First-principles data

With r2SCAN+D3(BJ), we obtain for C10H10Cl2CdN6O2 (P-1) (remark: doubtful) a me* of 4.41 m_0. Calculations on Sc4BiS3 (I4/mmm) (uniaxial strain ε = +2% along [110]) with PET-OMAD-S (machine-learned potential) yield a mean atomic volume of 20 Å3/atom. With HSE06, we obtain for ScIr2Co (P4/mmm) (remark: doubtful: it includes the strain energy of another functional's geometry) a ΔEf of -0.6 eV/atom. Calculations on Ca2Sc3S6 (C2/m) with MACE-MPA-0 (machine-learned potential) yield a ΔEf of -2.0 eV/atom. With mTASK, we obtain for Ba4Ga6O12S (I-43m) a theoretical bandgap of 4.7 eV. With PBEsol, we obtain for HfSi2O6 (C222) (at 5 GPa) (remark: doubtful) a hole conductivity effective mass (directional harmonic mean) of 1.784 m_0. As measured, unstrained CrFeCoGe (F-43m) has a saturation moment per atom of 0.75 μB (polycrystal, 5 K, M(H) in a PPMS). With PBEsol, we obtain for quaternary Heusler CrFeCoGe (F-43m) (-1.6% (001) biaxial strain) a net spin moment of 0.8 μB per atom. Calculations on TaAu3 (Pm-3m) with r2SCAN yield a mass density of 18.07 g/cm^3, a mean nearest-neighbour distance of 2.927 Å, an a-axis lattice constant of 4.139 Å and a mean distance between the gold site and the 12 closest atoms of 2.927 Å. Calculations on S2As2O9 (P2_1/c) (under 1 GPa) with r2SCAN+D3(BJ) (remark: without LO-TO splitting) yield a highest optical phonon frequency at Γ of 1309 1/cm. With r2SCAN+D3(BJ), we obtain for C8H6S2 (P2_1/c) ([001], [010] shear strain component = +2.4%) (remark: without LO-TO splitting) a highest optical phonon frequency at Γ of 3248 1/cm. Calculations on Ba5V5O14 (P-3m1) (+1.5% (0001) biaxial strain) with HSE06 (remark: doubtful) yield a net spin moment of 0.2 μB per atom. With r2SCAN, we obtain for FeMnSb2O8 (Cmmm) a ΔEf of -1.7 eV/atom. Experiment gives SeO3 (P-421c) at ambient pressure a density of 3.44 g/cm³. Calculations on SeO3 (Cmcm) (under 1 GPa) with HSE06+D3 yield an a-axis lattice constant of 5.645 Å, a cell parameter along the b axis of 9.841 Å, a unit cell dimension c of 5.351 Å, a mass density of 2.837 g/cm^3, a mean nearest-neighbour distance of 1.589 Å and a min. Se–1NN distance of 1.581 Å. Calculations on Ag2In (C2/m) with MACE-MPA-0 (machine-learned potential) yield a mean atomic volume of 20 Å3/atom. With PET-OMAD-S (machine-learned potential), we obtain for ZrNiGe (Pnma) (uniaxial strain ε = +2% along [100]) a strain energy per atom of 3.258 meV per atom and a uniaxial stress σ (positive in tension) of 3.509 GPa. Calculations on Cu2CoGeTe4 (I-42m) with PET-OMat-S (machine-learned potential) (remark: not the ground state; without LO-TO splitting) yield a highest optical phonon frequency at Γ of 216 1/cm.